Compound	Symmetry	Case	observed	Theory	Remark	Result
Ag1 Cs1 S3 Te1	P21/c	-	Ag1 Cs1 S3 Te1 (β-KAgTeS3 type): band gap 2.4 eV	DFT-HSE06	-	calculated widest gap near the Fermi level 2.863 eV; calculated gap between filled and empty levels 2.863 eV
W4MoS10	R3m	As substituting for S (site 5 of 10), 1 in 30	-	HSE06+D3(BJ)	-	calculated widest gap near the Fermi level 0.613 eV; calculated gap between filled and empty levels 0.000 eV
ordered Hf0.75Ti0.25Se2	-	V_Hf^{0} (site 2 of 2) in a sheet, supercell of 36 atoms	-	DFT-HSE06	-	calculated widest gap near the Fermi level 0.740 eV
S4 Si1 Sr2	Ama2	V_S^{0} (3-fold site), supercell of 28 atoms	S4 Si1 Sr2 (P21/m): optical gap 4.35 eV (roughly, the onset of absorption, at an unstated temperature, by diffuse reflectance, on a powder)	WC	-	calculated widest gap near the Fermi level 2.226 eV; calculated gap between filled and empty levels 2.226 eV
chalcopyrite CdGeP2	I-42d	Fe substituting for Cd, 1 in 8	undoped CdGeP2 (chalcopyrite, I-42d): band gap 1.72 eV (298 K, direct)	DD-PBE0	-	calculated widest gap near the Fermi level 0.955 eV; calculated gap between filled and empty levels 0.955 eV; net spin moment of the cell 4 μB; largest spin moment on one atom 3.315 μB
ScGa4Al3N8 (scandium gallium aluminum nitride)	Cm	Ga_Al^{0} (site 2 of 3), supercell of 32 atoms	-	GW (G0W0@r²SCAN)	-	calculated widest gap near the Fermi level 4.085 eV; calculated gap between filled and empty levels 4.085 eV
Au3 C6 K1 N6 Ni1	P312	V_C^{0}, supercell of 34 atoms	-	DFT-HSE06	-	calculated widest gap near the Fermi level 2.693 eV; calculated gap between filled and empty levels 2.693 eV; net spin moment of the cell 6 μB; largest spin moment on one atom 1.733 μB
YSc4In2N7 (yttrium scandium indium nitride)	C2/m	Lu_Sc (site 1 of 2), 12.5% Lu-doped	-	N12	-	calculated widest gap near the Fermi level 0.810 eV; calculated gap between filled and empty levels 0.810 eV
Na3Mg2BiO6 (sodium magnesium bismuth oxide)	C2/m	Bi_Mg^{0}, supercell of 36 atoms	-	DFT-HSE06	-	calculated widest gap near the Fermi level 1.664 eV; calculated gap between filled and empty levels 0.973 eV; net spin moment of the cell 1 μB; largest spin moment on one atom 0.160 μB
MgO2	Pa-3	Si substituting for Mg, 1 in 8	MgO2 (Pa-3): optical gap 4.41 eV (nanostructure, UV-Vis absorption)	DFT-HSE06	-	calculated widest gap near the Fermi level 4.562 eV; calculated gap between filled and empty levels 4.562 eV
Al1 In5 P4 Sb2	P1	As_P (site 2 of 4), substituted fraction x = 1/8	-	PBE0	-	calculated widest gap near the Fermi level 1.123 eV; calculated gap between filled and empty levels 1.123 eV
ferroelectric orthorhombic HfO2	-	H_O (4-fold site), substituted fraction x = 1/16	undoped HfO2 (phase not stated): band gap 5.8 eV (approximate value)	r²SCAN+D3(BJ)	-	calculated widest gap near the Fermi level 3.431 eV; calculated gap between filled and empty levels 0.544 eV
ordered Hg0.5Zn0.5S	R3m	Zn_Hg^{0}, supercell of 28 atoms	-	r²SCANh	-	calculated widest gap near the Fermi level 1.525 eV; calculated gap between filled and empty levels 1.525 eV
Sb2STe2	-	sheet	-	PBEsol+D3(BJ)	-	calculated widest gap near the Fermi level 0.792 eV; calculated gap between filled and empty levels 0.792 eV
Ag1 Cu2 P1 S4	Pmn21	Fe_P, substituted fraction x = 1/4	-	DFT-HSE06	doubtful: the moment doesn't fit the electron count, so bands are partly filled on this k-mesh	calculated widest gap near the Fermi level 1.529 eV; calculated gap between filled and empty levels 0.000 eV; net spin moment of the cell 3.25 μB; largest spin moment on one atom 3.605 μB
CdHg2S3 (cadmium mercury sulfide)	Cc	P_S (site 3 of 3), substituted fraction x = 1/18	-	DFT-HSE06	-	calculated widest gap near the Fermi level 0.810 eV; calculated gap between filled and empty levels 0.000 eV
As3 In7 P4	R3m	Cd_In (site 1 of 7), substituted fraction x = 1/21	-	DFT-HSE06	doubtful	calculated widest gap near the Fermi level 0.665 eV
CaCu3O4	Cmmm	S substituting for O, 12.5% S	-	DFT-HSE06	doubtful: a hybrid seldom loses a moment, so this one has probably kept a false state from its start	calculated widest gap near the Fermi level 1.839 eV; calculated gap between filled and empty levels 1.839 eV; net spin moment of the cell 0.000 μB; largest spin moment on one atom 0.672 μB
Al7 As5 Sb2	Cm	-	-	DFT-PBEsol	doubtful: it relaxed to a cell whose proportions differ from the given one's by over 8%	calculated widest gap near the Fermi level 0.545 eV; calculated gap between filled and empty levels 0.545 eV
chalcopyrite CuGaS2	I-42d	-	band gap 2.43 eV (chalcopyrite, 300 K)	ωB97X	-	calculated widest gap near the Fermi level 6.848 eV; calculated gap between filled and empty levels 6.848 eV
As3 Ga2 In2 P1	Amm2	Al_In, substituted fraction x = 1/8	-	DFT-HSE06	-	calculated widest gap near the Fermi level 0.977 eV; calculated gap between filled and empty levels 0.977 eV
Ba2SrS3 (barium strontium sulfide)	P-3m1	Ca_Ba, substituted fraction x = 1/18	-	DFT-PBEsol	-	calculated widest gap near the Fermi level 2.066 eV; calculated gap between filled and empty levels 2.066 eV
Br3 Nb1 Te1	P2/c	As_Te, substituted fraction x = 1/8	-	HSE06+D3(BJ)	-	calculated widest gap near the Fermi level 0.924 eV; calculated gap between filled and empty levels 0.924 eV; net spin moment of the cell 1 μB; largest spin moment on one atom 0.370 μB
As5 B1 Ga2 In2	I-4m2	Si_B, substituted fraction x = 1/5	-	DFT (LDA)	-	calculated widest gap near the Fermi level 0.230 eV; calculated gap between filled and empty levels 0.000 eV
Mg2Pb5S7 (magnesium lead sulfide)	C2/m	-	-	DFT-HSE06	-	calculated widest gap near the Fermi level 0.591 eV; calculated gap between filled and empty levels 0.591 eV
ZrO2	P42/nmc	Pd substituting for Zr, 1 in 16	undoped ZrO2 (tetragonal, P42/nmc): band gap 5.8 eV	DFT-HSE06	-	calculated widest gap near the Fermi level 3.590 eV; calculated gap between filled and empty levels 3.590 eV
Hg2Zn2S3Se	Pm	-	-	SCAN0	-	calculated widest gap near the Fermi level 2.152 eV; calculated gap between filled and empty levels 2.152 eV
C1 Si15	Cmm2	C_i^{0}, supercell of 32 atoms	-	DFT-HSE06	-	calculated widest gap near the Fermi level 0.741 eV; calculated gap between filled and empty levels 0.741 eV
B2 Mn1 O6 Sn1	R-3	V_Sn^{0}, supercell of 40 atoms	-	DFT-HSE06	-	calculated widest gap near the Fermi level 1.671 eV; calculated gap between filled and empty levels 1.532 eV; net spin moment of the cell 16 μB; largest spin moment on one atom 3.893 μB
Pb3Zn2S5	C2/m	-	-	optPBE-vdW	-	calculated widest gap near the Fermi level 0.619 eV; calculated gap between filled and empty levels 0.619 eV
Ge1 O3 Zn1	Pnma	Bi_Ge, substituted fraction x = 1/8	-	r²SCAN+D3(BJ)	-	calculated widest gap near the Fermi level 1.278 eV; calculated gap between filled and empty levels 0.000 eV
BaLa2O4 (barium lanthanum oxide)	Fd-3m	-	-	DFT-PBEsol	-	calculated widest gap near the Fermi level 3.462 eV; calculated gap between filled and empty levels 3.462 eV